Simulation summary

Crystal  Symmetry  Case  Functional  Remark  Result  lab value
Cs5AuO2Se  P4/mmm  on the lattice of Cs5AuO2Te  GGA-PBEsol  -  electron effective mass 0.56 m_e  -
Ti3NbB4  R-3m  -  PET-OMat-S (machine-learned potential)  -  volume 11.8 Å³/atom  -
orthorhombic SrPdIrAl5  Imm2  -  HSE  -  volume 19.0 Å³/atom  -
rhombohedral HfZr2S3Se3  R3  -1.5% axial strain along [11-20] at fixed cross-section  HSE06+D3(BJ)  -  calculated band gap 1.16 eV  -
rhombohedral MnCrF6  R-3  with the lattice vectors of CdCrF6  r²SCAN  -  mean distance to the nearest neighbour 1.928 Å; mean distance from the Mn site to its 6 nearest neighbours 1.950 Å  -
hexagonal Y8Ni  P-62m  -  PBEsol+DMFT  -  largest lasting moment of a d shell in the paramagnet 0.021 μB; largest instantaneous moment of a d shell 1.004 μB; mass enhancement of the quasiparticles 1.008  -
LiCuBi2O2S2  P-4m2  -  MACE-MPA-0+D3(BJ) (machine-learned potential)  -  shear modulus (Hill average) 34.40 GPa; Young's modulus (Hill average) 89.86 GPa; elastic constant C11 147.8 GPa; elastic constant C12 64.03 GPa; elastic constant C13 56.27 GPa; elastic constant C33 81.94 GPa  -
Cr2Ir3Zn  P4/mmm  -  GGA-PBEsol  -  calculated band gap 0.00 eV  -
C9H5N  P-1  +1.5% biaxial strain in the (001) plane  HLE16  doubtful  electron effective mass 3.53 m_e  -
NiGeO3  R-3  R-3 order with 62% unlike pairs  r2SCAN+rVV10  not the ground state  electron effective mass 0.30 m_e  -
In2AlP3  Cm  -  HSE06@PBE  -  calculated smallest direct gap 2.178 eV  -
rhombohedral Sc3C2  R-3m  -  MACE-MPA-0 (machine-learned potential)  -  bulk modulus 66 GPa  -
trigonal ZnPbTeO6  P312  -  r²SCAN  -  formation energy -1.21 eV/atom  -
tetragonal Hf4PtGa  I422  -  BLYP  -  density of states within about 0.2 eV of the Fermi level 1.007 states/eV per atom  -
monoclinic Ag7Zn3  C2/m  -  PET-OMat-S (machine-learned potential)  -  lowest optical phonon at the zone centre (negative if imaginary) 35.31 cm⁻¹  -
tetragonal NiAg3  I4/mmm  -  PET-OMat-S (machine-learned potential)  -  volume 15.9 Å³/atom  -
α-TiPt  -  -  GGA-PBEsol  doubtful: two programs disagree under PBEsol  refractive index at 589 nm 3.368  -
C7H5Br2NO2  P-1  -1% uniaxial strain along [001]  optB88-vdW  -  calculated smallest direct gap 2.732 eV  -
ZrSeTe  C2/m  +0.8% uniaxial strain along [010]  rev-vdW-DF2  -  density of states within about 0.2 eV of the Fermi level 0.172 states/eV per atom; energy relative to the unstrained cell 0.347 meV/atom; uniaxial stress, positive in tension 0.587 GPa  -
monoclinic CBr4  C2/c  at 8 GPa  rev-vdW-DF2  -  hole mass (harmonic mean over directions) 0.901 m_e  -
WTi5Al2  P-4m2  -  r2SCAN+D3(BJ)  doubtful: it includes the strain energy of another functional's geometry  formation energy -0.21 eV/atom  -
NaCd2InSe4  I-42m  -  HSE12s  -  calculated band gap 2.02 eV  -
Cu3Se2  R32  at 16 GPa  r2SCAN+SOC  -  calculated band gap 0.00 eV  -
tetragonal MgIr2O6  P-421m  -  r²SCAN  -  formation energy -1.28 eV/atom  -
orthorhombic BaIrIn2  Cmcm  under 3 GPa  r²SCAN  -  volume 24.8 Å³/atom  BaIrIn2 (Cmcm) at ambient pressure: volume 25.71 Å³/atom (diffraction)
La2AlSi2  Immm  -  GAM  -  density of states within about 0.2 eV of the Fermi level 0.642 states/eV per atom  -
rhombohedral Cd2Zn5Te7  R3m  -0.5% equibiaxial strain in (0001)  GGA-PBEsol  -  energy relative to the unstrained cell 0.509 meV/atom; mean in-plane stress, positive in tension -0.455 GPa  -
monoclinic BaNb3O8  C2/m  -  PET-OMat-S (machine-learned potential)  without LO-TO splitting  highest zone-center phonon 856 cm-1  -
NbTi2SSe5  P3m1  -  rev-vdW-DF2  -  formation energy -1.11 eV/atom  -
cubic TiGa7  Fm-3m  with the lattice vectors of TiAl7  r²SCAN  -  bulk modulus 98 GPa  -
tetragonal CaAgPb2  P4/nmm  -  GGA-PBEsol  doubtful  density of states within about 0.2 eV of the Fermi level 0.545 states/eV per atom  -
cubic Mn3Si  Pm-3n  under 2 GPa  HISS  -  calculated band gap 0.00 eV  Mn3Si (Fm-3m) at ambient pressure: band gap 0 eV (a metal, no gap)